At the DFT (PBE) level, PdNiAuZn (P42/mmc) (remark: doubtful: the cells may differ in a second way, such as a distortion that only some of them made, so their differences needn't come from the stated change) shows a cell volume per atom of 14.4 Å^3/atom.

According to MACE-MPA-0 (machine-learned potential), cubic perovskite KNiF3 (Pm-3m) has a cell volume per atom of 13.5 Å^3/atom.

According to SevenNet-l3i5 (machine-learned potential), BaRhAgAs2 (I-4m2) (-3% biaxial strain in the (001) plane) has a cell volume per atom of 22.3 Å^3/atom.

At the DFT (PBE) level, Li2F (P-3m1) shows a cell volume per atom of 12.2 Å^3/atom.

At the PET-MAD-S 1.6 (machine-learned potential) level, VNa3O4 (I-42m) shows a cell volume per atom of 14.7 Å^3/atom.

At the PBE+U level, Ir2Fe2O7 (Fd-3m) shows a cell volume per atom of 10.8 Å^3/atom.

As measured, unstrained Na3SbO4 (P2/c) has a volume of 12.21 Å³/atom (diffraction). At the DFT (r2SCAN) level, Na3SbO4 (P-43n) (-1% (111) biaxial strain) shows a cell volume per atom of 14.8 Å^3/atom.

Measurements on unstrained NiZr (Cmcm) find a volume of 16.65 Å³/atom (diffraction). According to DFT (PBEsol), B33 NiZr (Cmcm) (-0.8% (001) biaxial strain) has a cell volume per atom of 16.1 Å^3/atom.

Measurements on AlCu (C2/m) find a volume of 14.03 Å³/atom (diffraction). At the PET-OMAD-S (machine-learned potential) level, AlCu (Pm-3m) shows a cell volume per atom of 12.9 Å^3/atom.

According to DFT (r2SCAN), ordered Sc0.5Al0.5N (R-3m) has a cell volume per atom of 9.8 Å^3/atom.

At the optB88-vdW level, Sn4S2SeTe (Pm) shows a cell volume per atom of 30.1 Å^3/atom.

At the revPBE level, TiAgSc2N4 (P-6m2) (-0.5% (0001) biaxial strain) shows a cell volume per atom of 13.4 Å^3/atom.